Simulation summary

SevenNet-l3i5 (machine-learned potential) run on tetragonal Hf3Rh2Cu (space group P4/mmm) (remark: doubtful: it relaxed to a cell whose proportions differ from the given one's by over 8%) finished: average volume per atom = 17.3 Å³ per atom
HSE06 run on kesterite Ag2ZnSiS4, +0.8% uniaxial strain along [110] finished: calculated min. direct gap = 2.950 eV, strain energy = 0.251 meV per atom, axial stress under uniaxial loading (tensile positive) = 0.479 GPa [experiment: unstrained Ag2ZnSiS4 (Pc): optical gap = 3.28 eV]
LDA (VWN)+SOC run on 2H-niobium disulfide finished: calculated band gap Eg = 0.00 eV [experiment: band gap = 0 eV (a metal, no gap)]
r2SCAN run on tetragonal Mg4Ga4PN3 (space group I4mm) (remark: doubtful: the cell and its end members may not have kept one structure) finished: enthalpy of mixing ΔH_mix from the P4/nmm end members MgGaN and MgGaP = 107.7 meV per atom
r2SCAN run on rhombohedral magnesium cyanamide (space group R-3m), at 16 GPa finished: average volume per atom = 9.5 Å³ per atom
PET-OMat-S (machine-learned potential) run on orthorhombic InAl2NAs2 (space group Imm2), -2.25% biaxial strain in the (100) plane finished: lowest Γ-point phonon frequency excluding acoustic modes (imaginary reported as negative) = 97.51 cm^-1
r2SCAN run on cubic cobalt digermanide (space group Fm-3m), on the lattice of CoSi2 finished: average DOS within approximately ±0.2 eV of the Fermi level = 0.352 states/eV per atom, avg. Fermi velocity vF = 7.721 10⁵ m/s, maximum local spin moment = 0.000 Bohr magnetons
revTPSS run on CaNi3Zn2 (space group P6/mmm), on the lattice of CaNi3Al2 finished: calculated band gap Eg = 0.00 eV
r2SCAN run on rock salt niobium carbide (space group Fm-3m), +0.75% uniaxial strain along [111] finished: calculated band gap Eg = 0.00 eV [experiment: unstrained NbC (Fm-3m): band gap = 0 eV (a metal, no gap)]
rVV10 run on monoclinic Ga3AlPN3 (space group Pm) (remark: doubtful: it includes the strain energy of another functional's geometry) finished: formation energy per atom = -0.52 eV per atom
BLYP run on orthorhombic ordered Ga0.75Al0.25As0.25Sb0.75 (space group Pmm2) (remark: doubtful: the gap is so narrow that the bands may be crossed or inverted) finished: calculated min. direct gap = 0.108 eV
HSE06 run on tetragonal TiCoAl (space group I4mm) finished: calculated band gap Eg = 0.00 eV
r2SCAN run on rhombohedral SrAgCuZn (space group R3m) finished: average volume per atom = 22.4 Å³ per atom
LDA run on AgCuSb (space group F-43m) finished: formation energy per atom = 0.25 eV per atom
MACE-MPA-0 (machine-learned potential) run on tetragonal SrMgZnIn2 (space group I-4m2) finished: VRH shear modulus G = 13.38 GPa, Hill-averaged Young's modulus = 35.62 GPa, elastic constant C11 = 43.49 GPa, elastic constant C12 = 29.10 GPa, elastic constant C13 = 29.09 GPa, elastic constant C33 = 57.36 GPa
r2SCAN+rVV10 run on cubic ScRhPdCd (space group F-43m) finished: average DOS within approximately ±0.2 eV of the Fermi level = 0.520 states/eV per atom, avg. Fermi velocity vF = 4.043 10⁵ m/s
PBEsol run on tetragonal RuPt (space group P4/mmm), +2.25% shear strain between [100] and [001] finished: calculated band gap Eg = 0.00 eV
r2SCAN run on L12 Mn3Pt (space group Pm-3m) (remark: doubtful: the cells may differ in a second way, such as a distortion that only some of them made, so their differences needn't come from the stated change; without LO-TO splitting) finished: highest optical phonon frequency at Γ = 271 cm^-1
PBEsol run on rock salt zirconium carbide finished: average volume per atom = 12.7 Å³ per atom [experiment: volume = 12.98 Å³/atom (298 K, diffraction)]
r2SCAN run on ilmenite-type zinc metatitanate, +1.5% uniaxial strain along [0001] finished: calculated min. direct gap = 3.495 eV [experiment: unstrained ZnTiO3 (R-3): band gap = 3.1 eV]
DD-RSH-CAM run on monoclinic In2H2O2SeS (space group Pm) finished: calculated band gap Eg = 2.62 eV
SevenNet-l3i5 (machine-learned potential) run on orthorhombic Y2S2Te (space group Immm) finished: highest Γ-point phonon frequency of the simulation cell = 297.7 cm^-1
HSEsol run on tetragonal TaFePtPd (space group I-4m2) finished: calculated band gap Eg = 0.00 eV
HSE06 run on orthorhombic SrSnPbTe3 (space group Imm2) finished: calculated band gap Eg = 1.36 eV
HSE06+D3 run on monoclinic LiScI4 (space group P2/m) finished: calculated band gap Eg = 2.59 eV
r2SCAN+D3(BJ)+SOC run on tetragonal ZnYSn2 (space group I4/mmm) finished: formation energy per atom = -0.45 eV per atom
mBEEF run on hexagonal Ir2Si (space group P-62m) finished: average DOS within approximately ±0.2 eV of the Fermi level = 0.859 states/eV per atom
PBEsol run on trigonal KCu3S2 (space group P-3m1) finished: lowest Γ-point phonon frequency excluding acoustic modes (imaginary reported as negative) = 56.66 cm^-1, direction-averaged optical dielectric constant = 5.963, direction-averaged lattice contribution to the thermal conductivity at room temperature = 1.230 W/(m·K), basal-plane (⊥ c) lattice thermal conductivity at room temperature = 1.585 W/(m·K), κph ∥ c at room temperature = 0.521 W/(m·K), direction-averaged lattice contribution to the thermal conductivity at room temperature with every element isotopically pure = 1.236 W/(m·K)
PET-MAD-S 1.6 (machine-learned potential) run on Zn2Si (space group Fm-3m), +2% biaxial strain in the (001) plane finished: strain energy = 3.290 meV per atom, direction-averaged in-plane stress σip (positive for tension) = 1.659 GPa
HSEsol run on primitive-mixed CuAu CZTS finished: calculated min. direct gap = 1.180 eV
r2SCAN run on hexagonal LaNiAs (space group P63/mmc) finished: average volume per atom = 20.5 Å³ per atom
r2SCAN run on monoclinic Ga2PN (space group Cm) finished: average distance from N to its 4 nearest neighbors = 2.048 Å, average distance from P to its 4 nearest neighbors = 2.286 Å